SnPbSr (P6_3/mmc) was studied in MACE-MPA-0 (machine-learned potential), where its elastic stiffness constant C44 equals 19.76 GPa, its Poisson's ratio (Voigt–Reuss–Hill average) equals 0.333, its speed of sound (longitudinal, polycrystalline) equals 2.631 km/s, its S-wave velocity of the polycrystalline material equals 1.317 km/s and its θ_D^el equals 135.1 K.

When MgTiO3 (R-3) is measured, the Debye temperature is 687 K (from elastic constants, from the density and sound velocities measured by Liebermann). When MgTiO3 (ilmenite structure, R-3) is measured, the longitudinal speed of sound is 8.38 km/s (polycrystal) and the transverse speed of sound is 4.49 km/s (polycrystal). LiNbO3-type MgTiO3 (R3c) was studied in rigid-ion Morse (force field), where its elastic stiffness constant C44 equals 97.97 GPa, its Poisson's ratio (Voigt–Reuss–Hill average) equals 0.274, its speed of sound (longitudinal, polycrystalline) equals 9.266 km/s, its S-wave velocity of the polycrystalline material equals 5.171 km/s and its θ_D^el equals 788.1 K.

Within GFN1-xTB (tight binding), Al4PAs3 (I-42m) is found to have an elastic stiffness constant C44 of 41.81 GPa, a Poisson's ratio (Voigt–Reuss–Hill average) of 0.305, a Vickers hardness (empirical model) of 4.638 GPa, a speed of sound (longitudinal, polycrystalline) of 5.587 km/s, a S-wave velocity of the polycrystalline material of 2.961 km/s and a θ_D^el of 354.1 K.

In experiments on Au (Fm-3m), the C44 is 42 GPa (fcc), the Poisson's ratio is 0.42 (fcc, as drawn), the longitudinal speed of sound is 3.37 km/s, the transverse speed of sound is 1.2 km/s (polycrystal, 295 K) and the Debye temperature is 165 K (fcc, 0 K, calorimetric). Au (Fm-3m) was studied in PBE, where its elastic stiffness constant C44 equals 27.96 GPa, its Poisson's ratio (Voigt–Reuss–Hill average) equals 0.433, its speed of sound (longitudinal, polycrystalline) equals 3.024 km/s, its S-wave velocity of the polycrystalline material equals 1.039 km/s and its θ_D^el equals 133.8 K.

Within PBE+D3(BJ), ZrSSe (P-3m1) (remark: doubtful: differences from other cells or methods may come from unequal k-meshes, smearings or other settings) is found to have an elastic stiffness constant C44 of 13.33 GPa.

Within PBEsol, L12 Pt3Pb (Pm-3m) is found to have an elastic stiffness constant C44 of 64.89 GPa, a Poisson's ratio (Voigt–Reuss–Hill average) of 0.382, a speed of sound (longitudinal, polycrystalline) of 3.763 km/s, a S-wave velocity of the polycrystalline material of 1.646 km/s and a θ_D^el of 216.2 K.

RuZrBa2O6 (Fm-3m) was studied in PBEsol, where its elastic stiffness constant C44 equals 81.48 GPa, its largest on-site spin moment equals 1.052 Bohr magnetons, its Poisson's ratio (Voigt–Reuss–Hill average) equals 0.269, its speed of sound (longitudinal, polycrystalline) equals 6.648 km/s, its S-wave velocity of the polycrystalline material equals 3.738 km/s and its θ_D^el equals 520.4 K.

AlGaN2 (P4/mmm) was studied in PET-OMat-S (machine-learned potential), where its elastic stiffness constant C44 equals 228.7 GPa.

SiGe (P-3m1) was studied in GFN1-xTB (tight binding), where its elastic stiffness constant C44 equals 29.34 GPa.

Ba2RuNbO6 (P4/mmm) was studied in SevenNet-l3i5 (machine-learned potential), where its elastic stiffness constant C44 equals 68.64 GPa, its Poisson's ratio (Voigt–Reuss–Hill average) equals 0.297, its speed of sound (longitudinal, polycrystalline) equals 6.171 km/s, its S-wave velocity of the polycrystalline material equals 3.317 km/s and its θ_D^el equals 458.8 K.

AlCu3Pt (R3m) was studied in PET-OMat-S (machine-learned potential), where its elastic stiffness constant C44 equals 48.66 GPa, its Poisson's ratio (Voigt–Reuss–Hill average) equals 0.331, its speed of sound (longitudinal, polycrystalline) equals 4.700 km/s, its S-wave velocity of the polycrystalline material equals 2.362 km/s and its θ_D^el equals 332.4 K.

Measurements on HfN (Fm-3m) find a C44 of 150 GPa (rock salt), a Poisson's ratio of 0.25 (cubic) and a Debye temperature of 291 K (NaCl type, 298 K, diffraction, X-ray Debye-Waller factors). Within LDA, rock-salt HfN (Fm-3m) is found to have an elastic stiffness constant C44 of 130.7 GPa, a Poisson's ratio (Voigt–Reuss–Hill average) of 0.256, a speed of sound (longitudinal, polycrystalline) of 6.197 km/s, a S-wave velocity of the polycrystalline material of 3.550 km/s and a θ_D^el of 525.6 K.

HfAl2MgO6 (P-3m1) was studied in MACE-MPA-0 (machine-learned potential), where its elastic stiffness constant C44 equals 102.9 GPa, its Poisson's ratio (Voigt–Reuss–Hill average) equals 0.338, its speed of sound (longitudinal, polycrystalline) equals 6.790 km/s, its S-wave velocity of the polycrystalline material equals 3.360 km/s and its θ_D^el equals 510.2 K.

Within PET-MAD-S 1.6 (machine-learned potential), HfGaN2F (P-6m2) is found to have an elastic stiffness constant C44 of 10.13 GPa and a Poisson's ratio (Voigt–Reuss–Hill average) of 0.400.

Within PBE, WTa (Pm-3m) is found to have an elastic stiffness constant C44 of 72.41 GPa, a Poisson's ratio (Voigt–Reuss–Hill average) of 0.357, a speed of sound (longitudinal, polycrystalline) of 4.434 km/s, a S-wave velocity of the polycrystalline material of 2.088 km/s and a θ_D^el of 271.9 K.

Within PBE, In2AsSb (P3m1) (remark: doubtful) is found to have an elastic stiffness constant C44 of 17.48 GPa, a Poisson's ratio (Voigt–Reuss–Hill average) of 0.294, a Vickers hardness (empirical model) of 2.978 GPa, a speed of sound (longitudinal, polycrystalline) of 3.550 km/s, a S-wave velocity of the polycrystalline material of 1.919 km/s and a θ_D^el of 198.7 K.

wurtzite GaP was studied in GFN1-xTB (tight binding), where its elastic stiffness constant C44 equals 31.52 GPa.

As measured, LaS (Fm-3m) has a Debye temperature of 276 K (calorimetric, low-temperature specific heat). Within PBE, rock-salt LaS is found to have an elastic stiffness constant C44 of 23.51 GPa, a Poisson's ratio (Voigt–Reuss–Hill average) of 0.285, a speed of sound (longitudinal, polycrystalline) of 4.917 km/s, a S-wave velocity of the polycrystalline material of 2.696 km/s and a θ_D^el of 304.5 K.

Within SevenNet-l3i5 (machine-learned potential), TlMn3Te3 (P6_3/m) is found to have an elastic stiffness constant C44 of 11.37 GPa, a Poisson's ratio (Voigt–Reuss–Hill average) of 0.337, a speed of sound (longitudinal, polycrystalline) of 2.454 km/s, a S-wave velocity of the polycrystalline material of 1.216 km/s and a θ_D^el of 141.3 K.

RuIrGeSi (P4mm) was studied in r2SCAN, where its elastic stiffness constant C44 equals -76.36 GPa.

Within PET-MAD-S 1.6 (machine-learned potential), AlB4Sb5 (R3m) is found to have an elastic stiffness constant C44 of 50.10 GPa.

Within PET-OMat-S+D3(BJ) (machine-learned potential), Al2AsSb (P3m1) is found to have an elastic stiffness constant C44 of 28.39 GPa, a Poisson's ratio (Voigt–Reuss–Hill average) of 0.279, a Vickers hardness (empirical model) of 4.791 GPa, a speed of sound (longitudinal, polycrystalline) of 5.074 km/s, a S-wave velocity of the polycrystalline material of 2.809 km/s and a θ_D^el of 315.0 K.

TiMo (Pm-3m) (in the NbTi lattice) was studied in PBEsol, where its elastic stiffness constant C44 equals 6.23 GPa, its Poisson's ratio (Voigt–Reuss–Hill average) equals 0.455 and its speed of sound (longitudinal, polycrystalline) equals 4.502 km/s.

Al3PAs2 (P3m1) was studied in PET-OMAD-S (machine-learned potential), where its elastic stiffness constant C44 equals 32.58 GPa.